triclinic NbKrBr<sub>5</sub> (P-1)
functional: hybrid DFT (HSE06)
theoretical band gap: 2.6 eV

monoclinic PdNiP<sub>2</sub>S<sub>2</sub> (P2<sub>1</sub>)
functional: hybrid DFT (HSE06)
theoretical band gap: 1.6 eV

triclinic TaZnO<sub>3</sub>F (P-1)
functional: G0W0 with spin-orbit coupling
theoretical band gap: 6.4 eV

monoclinic PdAg<sub>2</sub>Br<sub>6</sub> (C2)
functional: hybrid DFT (HSE06)
theoretical band gap: 0.6 eV

tetragonal SnCs<sub>2</sub>I<sub>2</sub>Br<sub>4</sub> (P4<sub>2</sub>/mnm)
functional: hybrid DFT (HSE06)
theoretical band gap: 1.6 eV
experiment: SnCs2I2Br4 (alloy, Fm-3m): optical gap 1.63 eV (film, UV-vis-NIR absorption edge)

orthorhombic HgBaO<sub>2</sub> (Pnnm)
functional: r²SCANh
theoretical band gap: 3.8 eV

triclinic Pd<sub>3</sub>Si<sub>4</sub>Br<sub>22</sub> (P-1)
functional: hybrid DFT (HSE06)
theoretical band gap: 2.4 eV

tetragonal thallium hexafluoroaluminate (I4/m)
functional: DFT (PBE)
theoretical band gap: 3.9 eV

trigonal HfSeS (P3m1)
functional: DFT (r2SCAN)
theoretical band gap: 1.1 eV

monoclinic Si<sub>3</sub>ON<sub>3</sub>H (Cc)
functional: DD-r²SCANH
theoretical band gap: 8.8 eV

PbBiSbTe4 (R-3m)
functional: HSE06 with spin-orbit coupling
theoretical band gap: 0.2 eV

monoclinic K<sub>2</sub>S<sub>3</sub>O<sub>10</sub> (C2)
functional: hybrid DFT (HSE06)
theoretical band gap: 7.2 eV

rhombohedral GeSe (R3m)
functional: hybrid DFT (HSE06)
theoretical band gap: 0.7 eV
experiment: GeSe (orthorhombic, Pnma): band gap 1.1 eV (indirect)

rhombohedral Ca<sub>2</sub>Ge<sub>3</sub>O<sub>8</sub> (R-3m)
functional: hybrid DFT (HSE06)
theoretical band gap: 4.6 eV

LiClO4 (P-43m)
functional: hybrid DFT (HSE06)
theoretical band gap: 7.8 eV

rhombohedral S<sub>24</sub>AsI<sub>3</sub> (R3m)
functional: r²SCAN+D4
theoretical band gap: 2.2 eV
experiment: band gap 2.31 eV

orthorhombic PtK<sub>2</sub>Te<sub>2</sub> (Immm)
functional: hybrid DFT (HSE06)
theoretical band gap: 1.5 eV

FeRuSb (F-43m)
functional: DFT (r2SCAN)
theoretical band gap: 0.0 eV

P8O17 (P1)
functional: r²SCAN+D4
theoretical band gap: 5.2 eV

orthorhombic Au<sub>2</sub>Cs<sub>4</sub>O (Pmma)
functional: hybrid DFT (HSE06)
theoretical band gap: 1.6 eV

Y3Sc3FePd2 (P-62m)
functional: DFT (PBE)
theoretical band gap: 0.0 eV

trigonal CdY<sub>2</sub>Li<sub>2</sub>Te<sub>5</sub> (P3m1)
functional: hybrid DFT (HSE06)
theoretical band gap: 1.6 eV

cubic IrBaNaH<sub>6</sub> (F-43m)
functional: hybrid DFT (HSE06)
theoretical band gap: 4.5 eV

tetragonal Bi<sub>5</sub>Mg<sub>4</sub>Li<sub>7</sub> (I-4)
functional: DFT (r2SCAN)
theoretical band gap: 1.2 eV

Sn5I12 (P312)
functional: hybrid DFT (HSE06)
theoretical band gap: 0.8 eV

monoclinic Rb<sub>5</sub>Cl<sub>5</sub>O<sub>4</sub> (C2/m)
functional: r²SCAN+rVV10
theoretical band gap: 5.8 eV

LiHC2O4·H2O (P1)
functional: hybrid DFT (HSE06)
theoretical band gap: 5.1 eV

trigonal potassium hexafluoroarsenate (P-31c)
functional: hybrid DFT (HSE06)
theoretical band gap: 8.4 eV

cubic GaPtTiLi (F-43m)
functional: hybrid DFT (HSE06)
theoretical band gap: 1.8 eV

Rb3ScF6 (P21/c)
functional: hybrid DFT (HSE06)
theoretical band gap: 8.6 eV

monoclinic Al<sub>2</sub>HgO<sub>4</sub> (C2/m)
functional: DD-r²SCANH with spin-orbit coupling
theoretical band gap: 5.2 eV

Na2GeN2 (I-42d)
functional: HSEsol
theoretical band gap: 3.0 eV